First-principles data

* TiCuB (#160): r2SCAN-L volume 11.6 Å³ per atom
* ZrV2SnSe8 (#164), alternating spin-up and spin-down (0001) planes: r2SCAN+D3(BJ) volume 23.0 Å³ per atom
* CO2 phase III, at 2 GPa: rVV10 volume 12.3 Å³ per atom; vs expt.: CO2 (Pa-3) at ambient pressure: volume = 14.82 Å³/atom (150 K, diffraction)
* CuInSnSe4 (Imma): r²SCAN volume 24.2 Å³ per atom
* Ta2Co3Al3 (#99): MACE-MPA-0 (machine-learned potential) volume 13.9 Å³ per atom
* Pb3Si5C6Ge2 (#156): r2SCAN+rVV10 volume 15.9 Å³ per atom
* Ti4Ag3AuGa8 (#139): MACE-MPA-0 (machine-learned potential) volume 16.2 Å³ per atom
* LiGaSnSe4 (Aem2): PET-OMAD-S (machine-learned potential) volume 25.4 Å³ per atom
* V2TiTa2C5 (R3m): SevenNet-l3i5 (machine-learned potential) volume 10.2 Å³ per atom
* Sc3VCo4 (#166): SevenNet-0 (machine-learned potential) volume 14.4 Å³ per atom
* C10H4Cl2N2S (P-1), at 6 GPa: r2SCAN+D3(BJ) volume 10.1 Å³ per atom; vs expt.: C10H4Cl2N2S (P-1) at ambient pressure: volume = 13.25 Å³/atom (299 K, diffraction)
* PtRhNiAl3 (#99): HSE06 volume 13.1 Å³ per atom
* Nb3In (#194): MACE-MPA-0 (machine-learned potential) volume 19.0 Å³ per atom; vs expt.: Nb3In (Pm-3n): volume = 18.64 Å³/atom (diffraction)
* urea phase IV (CH4N2O), at 2 GPa: PET-MAD-S 1.6+D3(BJ) (machine-learned potential) volume 7.2 Å³ per atom
* orthorhombic BeSiN2, -2.4% uniaxial strain parallel to [010]: PET-OMAD-S (machine-learned potential) volume 8.2 Å³ per atom; vs expt.: unstrained BeSiN2 (Pna21): volume = 8.36 Å³/atom (diffraction)
* Ag6GeSO8 (#141), -1% isotropic strain within the (001) plane: SevenNet-l3i5 (machine-learned potential) volume 14.5 Å³ per atom; vs expt.: unstrained Ag6GeSO8 (I41/amd): volume = 14.42 Å³/atom (diffraction)
* ScAl2B6 (#191): r²SCAN volume 8.9 Å³ per atom
* Ti4CoCu (#123), +1% isotropic strain within the (110) plane: PET-OMat-S (machine-learned potential) volume 15.0 Å³ per atom
* AuC2N3 (#63): rVV10 volume 14.2 Å³ per atom
* LiY2RuO6 (#12), at 20 GPa: r²SCAN volume 10.0 Å³ per atom
* K2TiN2 (#164), -1.2% isotropic strain within the (0001) plane: rev-vdW-DF2 volume 17.8 Å³ per atom
* TiCuAu (#191): EAM (force field) volume 16.3 Å³ per atom
* C12H12S4 (#14), at 6 GPa: SevenNet-0+D3(BJ) (machine-learned potential) volume 8.0 Å³ per atom; vs expt.: C12H12S4 (P21/c) at ambient pressure: volume = 10.66 Å³/atom (296 K, diffraction)
* In4BAs4Sb (#160): MACE-MPA-0 (machine-learned potential) volume 27.8 Å³ per atom